Volume, by material and method

### C8H16CuN8Pt (P-1)
| source | value | notes |
|---|---|---|
| measured | 10.41 Å³/atom | 298 K, diffraction |
| r2SCAN+rVV10 | 9.6 Å³/atom | calculated |

### K3SiTe3 (C2/m)
| source | value | notes |
|---|---|---|
| measured | 37.13 Å³/atom | diffraction |
| r²SCAN | 37.75 Å³/atom | calculated |
| GGA-PBEsol | 36.42 Å³/atom | calculated |
| HSE | 38.17 Å³/atom | calculated |

### kovdorskite (Mg2(PO4)(OH)·3H2O)
| source | value | notes |
|---|---|---|
| measured | 8.60 Å³/atom | 293 K, diffraction |
| r²SCAN | 8.51 Å³/atom | calculated |

### Sr2NiWO6 (I4/m)
| source | value | notes |
|---|---|---|
| measured | 12.22 Å³/atom | diffraction |
| GGA-PBEsol | 12.04 Å³/atom | calculated |
| DFT-LDA | 11.67 Å³/atom | calculated |
| r²SCAN | 12.21 Å³/atom | calculated |

### Mn2TiO4 (P4322)
| source | value | notes |
|---|---|---|
| measured | 11.64 Å³/atom | diffraction |
| HSE | 11.57 Å³/atom | calculated |
| r²SCAN | 11.45 Å³/atom | calculated |
| r2SCANh | 11.48 Å³/atom | calculated |

### fluorite-type YbH2
| source | value | notes |
|---|---|---|
| measured | 12.13 Å³/atom | diffraction |
| measured | 12.08 Å³/atom | diffraction |
| r²SCAN | 11.83 Å³/atom | calculated |

### L12 ScGa3
| source | value | notes |
|---|---|---|
| measured | 17.17 Å³/atom | diffraction |
| GGA-PBE | 17.53 Å³/atom | calculated |
| GGA-PBEsol | 16.59 Å³/atom | calculated |
| DFT-LDA | 16.03 Å³/atom | calculated |

### K2Se3 (Cmc21)
| source | value | notes |
|---|---|---|
| measured | 30.89 Å³/atom | diffraction |
| r²SCAN | 30.96 Å³/atom | calculated |
| GGA-PBEsol | 29.18 Å³/atom | calculated |
| DFT-LDA | 27.13 Å³/atom | calculated |

### C4H14Cl4CuN2 (P21/c)
| source | value | notes |
|---|---|---|
| measured | 10.38 Å³/atom | 295 K, diffraction |
| measured | 11.18 Å³/atom | diffraction |
| r2SCAN+rVV10 | 9.95 Å³/atom | calculated |

### AgCuPO4 (Pbca)
| source | value | notes |
|---|---|---|
| measured | 12.03 Å³/atom | diffraction |
| r²SCAN | 12.07 Å³/atom | calculated |
| r2SCAN+U | 12.07 Å³/atom | calculated |

### NaBrO3 (P213)
| source | value | notes |
|---|---|---|
| measured | 15.09 Å³/atom | diffraction |
| GGA-PBE | 15.93 Å³/atom | calculated |
| GGA-PBEsol | 14.86 Å³/atom | calculated |
| PBE0 | 15.29 Å³/atom | calculated |

### C3H9NOSi (P21/c)
| source | value | notes |
|---|---|---|
| measured | 10.21 Å³/atom | 293 K, diffraction |
| r2SCAN+rVV10 | 9.29 Å³/atom | calculated |